Calculated properties

NbW (Cmme), (010) surface, 6.8 Å film by DFT (PBE) → calculated band gap Eg 0.00 eV
ordered HgSe₀.₅Te₀.₅(11-20) slab (#156), 9.1-Å-thick slab by hybrid DFT (HSE06) → calculated band gap Eg 1.33 eV
Sb₂Se₂Te (#160), ultrathin sheet, 1 ML by HSE03 → calculated band gap Eg 0.96 eV
AlW2 (Fmmm) by BLYP → calculated band gap Eg 0.00 eV
LiGaS₂(100) slab (#31), 13.3-Å-thick slab by HSE06@PBE → calculated band gap Eg 3.34 eV [experiment: LiGaS2 (Pna21): optical gap 4.02 eV (at 80 K, from a Tauc plot of absorption, on a single crystal)]
C40 CrSi₂ by hybrid DFT (HSE06) → calculated band gap Eg 1.40 eV [experiment: band gap 0.35 eV (C40, thermal gap, resistivity and Hall effect)]
monoclinic InSe by LDA (VWN) → calculated band gap Eg 0.84 eV [experiment: InSe (γ, R3m): band gap 1.29 eV]
ordered SrHf₀.₂₅Zr₀.₇₅O₃ (#83) by DFT (PBEsol) → calculated band gap Eg 3.76 eV
Cr2In (I4/mmm), (110) surface, 4.3 Å film by DFT-LDA → calculated band gap Eg 0.00 eV
tetragonal YOCl(100) slab, 9.8-Å-thick slab by PBE0@PBE → calculated band gap Eg 6.47 eV
ordered Al₀.₂₅In₀.₇₅Sb (#221) by RPBE → calculated band gap Eg 0.00 eV
InBP₂(11-20) slab (#160), 5.4-Å-thick slab by r2SCAN+rVV10 → calculated band gap Eg 0.28 eV
CoPtNi (P4/nmm) by DFT (PBEsol) → calculated band gap Eg 0.00 eV
BiSbBr₆ (#146), ultrathin sheet, 2 layers thick by optB88-vdW → calculated band gap Eg 2.48 eV
HfZrO4 (Pmmn), (010) surface, 5.4 Å film by DFT (PBEsol) → calculated band gap Eg 2.57 eV
ordered HfS₀.₅Se₁.₅ (#164) by HSE06@PBE → calculated band gap Eg 1.32 eV [experiment: HfS0.5Se1.5 (alloy, P-3m1): band gap 1.35 eV (300 K, optical absorption edge)]